Simulation summary

Task: estimate the LDA result for CuAu-I ordered In0.5Ga0.5As.
Answer: volume per atom 24.9 Å³/atom

Task: estimate the MEAM (force field) result for CoCu in Pmm2 ((001) plane strained biaxially by +0.75%).
Answer: volume per atom 11.7 Å³/atom

Q: What does vdW-DF-cx give for SrCd in Pm-3m?
A: The volume per atom is 31.0 Å³/atom.
Experiment gives it a volume of 32.07 Å³/atom (diffraction).

Q: What does MACE-MPA-0 (machine-learned potential) give for SnCO4 in P321?
A: The volume per atom is 14.5 Å³/atom.

Q: What does PBE+SOC give for rock salt CaS in Fm-3m?
A: The volume per atom is 23.4 Å³/atom.
As measured, it has a volume of 23.03 Å³/atom (diffraction).

Q: What does EAM (force field) give for W3Mo3Co7 in R3m (ε_[0001] = +3%, uniaxial)?
A: The volume per atom is 13.8 Å³/atom.

Task: estimate the CHGNet 0.3.0 (machine-learned potential) result for TiBiFe2O6 in R3 ((0001) plane strained biaxially by +3%).
Answer: volume per atom 12.5 Å³/atom

Q: What does PBE give for CdZn5S4Se2 in P3m1 (ε_[1-100] = +0.8%, uniaxial)?
A: The volume per atom is 22.3 Å³/atom.

Task: estimate the PBE result for BaSrHf2O6 in Fm-3m.
Answer: volume per atom 14.7 Å³/atom

Task: estimate the PBE result for LuTaO4 in I-4m2.
Answer: volume per atom 14.4 Å³/atom
In experiments on LuTaO4 (P2/c), the volume is 11.92 Å³/atom (diffraction).

Task: estimate the PET-OMat-S (machine-learned potential) result for CuS2 in Pnnm (ε_[100] = +0.5%, uniaxial).
Answer: volume per atom 16.6 Å³/atom
When unstrained CuS2 (P21) is measured, the volume is 15.50 Å³/atom (293 K, diffraction).

Q: What does PBE give for BaPbSn2O6 in I-42m ((001) plane strained biaxially by +3%)?
A: The volume per atom is 14.9 Å³/atom.

Q: What does PET-MAD-S 1.6 (machine-learned potential) give for CaWO4 in I41/a (external pressure of 6 GPa)?
A: The volume per atom is 12.3 Å³/atom.
As measured, CaWO4 (I41/a) at ambient pressure has a volume of 13.03 Å³/atom (diffraction).

Q: What does PBEsol give for Hf2Zr2CN3 in R-3m?
A: The volume per atom is 11.8 Å³/atom.

Task: estimate the PBE result for rutile TiO2 in P42/mnm (external pressure of 5 GPa).
Answer: volume per atom 10.4 Å³/atom
Experimentally, TiO2 (P42/mnm) at ambient pressure has a volume of 10.41 Å³/atom (diffraction).

Q: What does vdW-DF2 give for TcN in Pm-3m?
A: The volume per atom is 11.8 Å³/atom.

Q: What does r2SCAN give for LiMnVF6 in P42nm ((110) plane strained biaxially by -2.25%)?
A: The volume per atom is 11.1 Å³/atom.
Measurements on unstrained LiMnVF6 (P42nm) find a volume of 11.72 Å³/atom (293 K, diffraction).

Q: What does MEAM (force field) give for L12 Pt3Ni in Pm-3m (+1% biaxial strain in the (001) plane)?
A: The volume per atom is 14.2 Å³/atom.

Task: estimate the PBE result for ordered Cd0.5Zn0.5S in P3m1 (P3m1 atomic arrangement with 38% mixed pairs).
Answer: volume per atom 22.9 Å³/atom

Task: estimate the PBE result for Cu in Fm-3m.
Answer: volume per atom 11.8 Å³/atom
In the lab, Cu (Fm-3m) shows a volume of 11.79 Å³/atom (293 K, diffraction).

Task: estimate the PBEsol result for NaAlTe2 in I4/mcm ((001) plane strained biaxially by -1.5%).
Answer: volume per atom 27.2 Å³/atom

Q: What does PBEsol give for NaLaScNbO6 in C2/m (+3% uniaxial strain along [100])?
A: The volume per atom is 12.8 Å³/atom.

Q: What does LDA give for Al4Te2SeS in Pm?
A: The volume per atom is 26.3 Å³/atom.

Task: estimate the MACE-MPA-0 (machine-learned potential) result for ordered In0.5Al1.5O3 in R3.
Answer: volume per atom 9.7 Å³/atom

Q: What does LDA give for ScBiAl2O6 in I-42m (external pressure of 5 GPa)?
A: The volume per atom is 9.6 Å³/atom.

Task: estimate the PET-OMat-S (machine-learned potential) result for CsLaHf2Se6 in P-6m2.
Answer: volume per atom 28.0 Å³/atom

Task: estimate the rev-vdW-DF2 result for ordered Sn0.5Ge0.5O in P4/nmm.
Answer: volume per atom 16.0 Å³/atom

Q: What does PBE give for monoclinic Na2CO3 ((001) plane strained biaxially by +2.4%)?
A: The volume per atom is 12.3 Å³/atom.
Experimentally, unstrained Na2CO3 (C2/m) has a volume of 11.56 Å³/atom (295 K, diffraction).

Task: estimate the r2SCAN result for ZrTaCN in P4/mmm.
Answer: volume per atom 11.6 Å³/atom

Q: What does rigid-ion Morse (force field) give for BaTiO3 in Amm2 (+3% biaxial strain in the (001) plane) (remark: doubtful)?
A: The volume per atom is 13.4 Å³/atom.
In the lab, unstrained BaTiO3 (Amm2) shows a volume of 12.85 Å³/atom (diffraction).

Q: What does PBE give for ordered PtGe0.5Si0.5 in Pmc21?
A: The volume per atom is 16.1 Å³/atom.

Q: What does r2SCAN give for Ta3BiN4O4 in Cm?
A: The volume per atom is 14.2 Å³/atom.